Task: estimate the HSE06 result for tetragonal CuZn$_2$GaS$_4$ (space group No. 82).
Answer: E$_f$ -0.9 eV/atom

Task: estimate the PBEsol result for NbAsS (space group Immm) (-3% uniaxial strain along [001]).
Answer: frequency of the lowest Γ-point optical mode (negative values denote imaginary frequencies) -76.45 1/cm

Q: What does PBEsol give for hexagonal TiMoSi (space group No. 189)?
A: The E$_f$ is -0.6 eV/atom.

Q: What does r2SCAN give for tetragonal LaPtGeN (space group No. 129)?
A: The phonon-limited basal-plane resistivity at 300 K is 59.83 μΩ·cm, the 300 K lattice-scattering resistivity along c is 50.80 μΩ·cm, the λ$_{ep}$ is 0.483 and the electron mean free path at 300 K is 4.370 nm.

Task: estimate the HSE06 result for rhombohedral RbYTe$_2$ (space group No. 160) (at the lattice parameters of CsYTe$_2$).
Answer: calculated band-gap energy 2.2 eV

Task: estimate the PBEsol result for tetragonal SrAuZn$_3$ (space group No. 107).
Answer: calculated band-gap energy 0.0 eV

Q: What does rVV10 give for trigonal TiAs$_2$O$_6$H$_2$ (space group No. 147)?
A: The E$_f$ is -1.5 eV/atom.

Q: What does mBEEF give for CaLaRh2 (space group Fm-3m)?
A: The N(E) within ~0.2 eV of E$_F$ is 0.458 states/eV per atom and the mean carrier speed at the Fermi energy is 6.201 10⁵ m/s.

Task: estimate the HSE06 result for Mo3WO8 (space group Pm-3m) (remark: doubtful: the cells may be in different spin or electronic states, so their differences needn't come from the stated change).
Answer: calculated band-gap energy 1.7 eV

Task: estimate the PBEsol result for cubic Eu$_3$InO (space group No. 221).
Answer: ρ$_{calc}$ 8.114 g/cm³, average nearest-neighbor distance ⟨d$_{NN}$⟩ 2.671 Å, cell parameter a 4.933 Å and mean distance between the europium site and the 2 closest atoms 2.467 Å
Experimentally, Eu3InO (Pm-3m) has a = 5.128 Å (single crystal, single-crystal X-ray diffraction).

Task: estimate the HSE06 result for rhombohedral SrMgSSe (space group No. 160).
Answer: calculated band-gap energy 3.4 eV

Q: What does rev-vdW-DF2 give for tetragonal Hg$_2$GeTe$_4$ (space group No. 121) (remark: doubtful: the gap is so narrow that the bands may be inverted)?
A: The electron effective mass is 0.05 m_e.